Calculated properties

compound, symmetry, case, functional, remark, result, experimental value
Mn4NO, I41md, -, r2SCAN, not the ground state; doubtful: it relaxed to a cell whose proportions differ from the given one's by over 8%, electronic DOS in a window of about ±0.4 eV centered on the Fermi energy 0.438 states/eV per atom; spin polarization near the Fermi level -4.76 %; maximum local spin moment 3.721 μ_B, -
AlAsS2, P2/c, P = 6 GPa, r2SCAN, -, distance from arsenic to the furthest atom in its first coordination sphere 2.471 angstrom; volume strain ε_V -6.520 %, -
intermetallic HfZrRuCo, F-43m, -, HSE06, -, enthalpy of formation -0.7 eV atom⁻¹, -
fluorite-type PtAl2, Fm-3m, "+2% uniaxial strain along [111], other dimensions held", r2SCAN, -, electronic DOS in a window of about ±0.2 eV centered on the Fermi energy 0.382 states/eV per atom; average electron speed at the Fermi level 10.27 10⁵ m/s; energy difference ΔE with respect to the unstrained lattice 4.727 meV/atom; σ_uniaxial (tensile > 0) 4.189 GPa, -
VAg3S3Te, R3m, -, SevenNet-l3i5 (machine-learned potential), -, bulk modulus K 23 GPa, -
ordered Ba0.5Ca0.5Mn2P2, Pm, -, HSE06, -, computed E_gap 0.0 eV, -
MgGa2GeO6, R-3, -, r²SCAN+rVV10, -, absorption edge at α = 10 μm⁻¹ 5.196 eV; R(589 nm) 9.229 %; refractive index at 589 nm 1.873; imaginary refractive index (589 nm) 0.000; refractive index at 193 nm 2.100; imaginary refractive index (193 nm) 0.315, -
Ce2GaAl4Si (cerium gallium aluminum silicide), Amm2, -, HSE06, -, average volume per atom 19 A^3/atom, -
C4H4GaI3N2, P-1, -, r²SCAN+D3(BJ), -, unit-cell edge length a 7.195 angstrom; unit cell dimension b 9.364 angstrom; c-axis length 9.439 angstrom; mass per unit volume 3.229 g/cm^3; mean NN distance 1.495 angstrom; shortest bond length from H to its first coordination sphere 1.082 angstrom, "a = 7.149, b = 9.399, c = 9.517 Å (single crystal, 123 K, single-crystal X-ray diffraction, on the paper's own axes)"
HfAl2Ta6C6 (hafnium aluminum tantalum carbide), Immm, -, PBEsol, -, enthalpy of formation -0.4 eV atom⁻¹, -
MoZn, I4/mmm, -1% biaxial strain in the (100) plane, HSE06, -, average volume per atom 15 A^3/atom, -
intermetallic Ta5Ni, C2/m, -, r2SCAN, -, d_min(Ni–any atom) 2.759 angstrom, -
BaLaFeSnO6, Pc, -, r2SCAN, not the ground state; doubtful, hole effective mass (harmonic mean over directions) 1.445 m₀, -
ordered Mg0.5Zn0.5PbP2O8, C2/m, -, r2SCAN, -, hole effective mass (harmonic mean over directions) 2.054 m₀, -
Pt2VSSe5, P3m1, -, rVV10+SOC, -, electronic DOS in a window of about ±0.2 eV centered on the Fermi energy 0.409 states/eV per atom; maximum local spin moment 1.469 μ_B; magnitude of the largest atomic orbital magnetic moment 0.055 μ_B, -
Pb3HgZnS5 (lead mercury zinc sulfide), R3m, -, SevenNet-0 (machine-learned potential), without LO-TO splitting, maximum zone-center phonon frequency (no LO-TO splitting) 268 cm-1, -